AuCoAs2 (P-3m1)
functional: GGA-PBE
lattice constant a: 3.846 Å
lattice constant c: 5.326 Å
density: 9.876 g/cm³
mean distance to the nearest neighbour: 2.489 Å
shortest distance from Co to its first shell of neighbours: 2.431 Å
longest distance from Co to its first shell of neighbours: 2.663 Å

AlGaIn2As4 (Fmm2)
functional: HSE06@PBE
calculated smallest direct gap: 0.751 eV

CuPt-ordered In2PAs
functional: GFN1-xTB (tight binding)
shear modulus (Hill average): 19.43 GPa
Young's modulus (Hill average): 52.62 GPa
elastic constant C11: 90.31 GPa
elastic constant C12: 47.66 GPa
elastic constant C13: 42.44 GPa
elastic constant C33: 95.71 GPa

TiHf2C3 (P-3m1)
functional: GGA-PBEsol
density of states within about 0.2 eV of the Fermi level: 0.147 states/eV per atom

Ta3WTiC5 (Imm2)
functional: GGA-PBEsol
density of states within about 0.2 eV of the Fermi level: 0.341 states/eV per atom

trigonal Te (P3121), external pressure of 8 GPa
functional: DFT-LDA
volume: 26.8 Å³ per atom
experimental value: Te (P3121) at ambient pressure: volume = 33.94 Å³/atom (diffraction)

Sc4AlN5 (Immm), +4.5% biaxial strain in the (001) plane, other dimensions held
functional: WC
energy relative to the unstrained cell: 66.55 meV/atom
mean in-plane stress, positive in tension: 20.07 GPa

Ni4PtPdFe2 (Pmm2)
functional: GGA-PBEsol
formation energy: -0.09 eV per atom

Ge4SSe2Te (Pm), +1% biaxial strain in the (001) plane
functional: DFT-LDA
electron effective mass: 0.22 electron masses

MnNaF3 (Pm-3m)
functional: GGA-PBEsol
remark: not the ground state
formation energy: -2.30 eV per atom

VO2 (I4/mmm), ferromagnetic configuration
functional: GGA-PBE
magnetic moment: 0.33 μB per atom

K4HgAs2 (R-3m)
functional: PET-MAD-S 1.6 (machine-learned potential)
elastic constant C44: 3.74 GPa
Poisson's ratio (Hill average): 0.317
longitudinal speed of sound in a polycrystal: 2.813 km/s
transverse speed of sound in a polycrystal: 1.458 km/s
elastic Debye temperature: 144.3 K

Si3Ge (P-4m2)
functional: GGA-PBEsol
volume: 20.6 Å³ per atom

In2Te5 (I4/m), +2.25% uniaxial strain along [001]
functional: GGA-PBEsol
calculated band gap: 0.68 eV

Sb2V2O7 (Imma)
functional: r2SCAN meta-GGA
calculated gap between filled and empty bands at the mesh's k-points, which can be wider than the band gap (0 if under 0.1 eV): 0.00 eV

GeSiO4 (P21/c)
functional: GGA-PBE
electron effective mass: 0.33 electron masses

Ga5InN6 (Cm), +2% strain applied along the [001] axis
functional: GLLB-SC
calculated smallest direct gap: 2.058 eV

CdCaF4 (R-3m), +2.25% (10-10) biaxial strain
functional: GGA-PBE
remark: doubtful
hole mass (harmonic mean over directions): 3.917 m_e

Co4LuP4 (P42/nmc)
functional: GGA-PBE
formation energy: -0.61 eV per atom

willemite-II Si3N4 (I-43d)
functional: GGA-PBE
volume: 9.8 Å³ per atom
experimental value: Si3N4 (P63/m): volume = 10.40 Å³/atom (295 K, diffraction)

SnTi2MnO6 (R3), -1% (0001) biaxial strain
functional: GGA-PBEsol
magnetic moment: 0.50 μB per atom

AlCuRu (F-43m)
functional: GGA-PBE
lattice constant a: 5.677 Å
density: 6.956 g/cm³
mean distance to the nearest neighbour: 2.458 Å
shortest distance from Ru to its first shell of neighbours: 2.458 Å
longest distance from Ru to its first shell of neighbours: 2.458 Å

Mg6CdZnO8 (C2/m)
functional: MACE-MPA-0 (machine-learned potential)
shear modulus (Hill average): 82.89 GPa
Young's modulus (Hill average): 209.3 GPa
Poisson's ratio (Hill average): 0.263
longitudinal speed of sound in a polycrystal: 7.490 km/s
transverse speed of sound in a polycrystal: 4.250 km/s
elastic Debye temperature: 648.4 K

3C-SiC (F-43m), under biaxial strain of +2% in the (111) plane, other dimensions fixed
functional: GFN1-xTB (tight binding)
energy relative to the unstrained cell: 14.18 meV/atom
mean in-plane stress, positive in tension: 9.651 GPa